Calculated properties

optB88-vdW gives BiIn4Sb3 [P-43m, #215] (under uniaxial strain of +1.6% in the [001] direction) a cell volume per atom of 38 Å3/atom.

r2SCAN meta-GGA predicts that AlY3N [Pm-3m, #221] (+0.8% equibiaxial strain in (111)) has an a of 4.788 Å, a crystallographic density Dx of 4.655 g cm⁻³, a mean nearest-neighbour distance of 2.590 Å, a min. N–1NN distance of 2.394 Å, a maximum first-shell N–neighbour separation r_max of 2.394 Å and an ε⊥ (normal to the (111) plane) of -0.391 %.

HSE06 hybrid DFT gives Al2B3P5 [Imm2, #44] a calculated min. direct gap of 0.908 eV.

HSE06 hybrid DFT gives Os2Mg2P [P4/mbm, #127] a heat of formation of -0.2 eV per atom.

DFT (PBEsol) gives WNbGe [P-62m, #189] a heat of formation of -0.2 eV per atom.

DFT (PBEsol) predicts that InHg2AgSe4 [I-42m, #121] has an elastic stiffness coefficient c44 of 21.18 GPa, a Poisson's ratio νH in the Hill approximation of 0.376, a longitudinal wave velocity of the polycrystalline aggregate of 3.216 km s⁻¹, a vt (polycrystal) of 1.436 km s⁻¹ and a Debye temperature from elastic constants of 158.7 K.

SG4 predicts that In6P3AsSb2 [P3m1] (-1% uniaxial strain along [1-100]) has a strain energy of 0.446 meV per atom and a σ (uniaxial, tension positive) of -0.576 GPa.

r2SCAN meta-GGA predicts that AlV2C MAX phase [P63/mmc, #194] (under uniaxial strain of -3% in the [11-20] direction) has a lattice parameter c of 13.22 Å, a crystallographic density Dx of 5.032 g cm⁻³, a mean nearest-neighbour distance of 2.175 Å, a min. C–1NN distance of 1.993 Å, a maximum first-shell C–neighbour separation r_max of 2.017 Å and a ⟨ε⊥⟩ of 0.656 %. Experimentally, unstrained AlV2C (P63/mmc) has a = 2.911, c = 13.101 Å (single crystal, single-crystal X-ray diffraction) and a density of 4.81 g/cm³ (polycrystal).

DFT (PBEsol) predicts that AlGa2Y2BAs6 [C2, #5] has a conduction-band effective mass of 0.23 mₑ.

HSE06 hybrid DFT gives Ca3Ga2As4 [C2/c] (on the lattice of Ca3Ga2P4) a calculated min. direct gap of 1.372 eV.

r2SCAN meta-GGA gives SiO2 [P21/c, #14] (+1.5% equibiaxial strain in (100)) a strain energy of 0.550 meV per atom and an avg. in-plane stress (+ = tension) of 0.859 GPa.

HSE06 hybrid DFT gives V2TaZrGe2 [P4mm, #99] an incompressibility of 187 GPa.

HSE06 hybrid DFT predicts that AlCu2Sr [P63/mmc, #194] has a heat of formation of -0.2 eV per atom.

SG4 gives ordered AlAs0.5Sb0.5 [R3m, #160] a frequency of the lowest Γ-point optical mode (negative values denote imaginary frequencies) of 52.67 cm^-1.

RPA@r²SCAN gives BiHgSrNa [F-43m, #216] a heat of formation of -0.7 eV per atom.

PET-MAD-S 1.6 (machine-learned potential) gives CdLi2SiS3Te [Cm, #8] a Hill shear modulus of 18.57 GPa, an isotropic Young's modulus in the Voigt–Reuss–Hill (VRH) scheme of 48.24 GPa, a highest Γ-point phonon frequency of the simulation cell of 505.6 cm^-1, a Poisson's ratio νH in the Hill approximation of 0.299, a longitudinal wave velocity of the polycrystalline aggregate of 4.325 km s⁻¹ and a vt (polycrystal) of 2.315 km s⁻¹.